## La2Ti2SiO9 (space group C2/m)
r²SCAN results
average volume per atom: 12.5 Å^3/atom
expt.: volume = 12.42 Å³/atom (diffraction)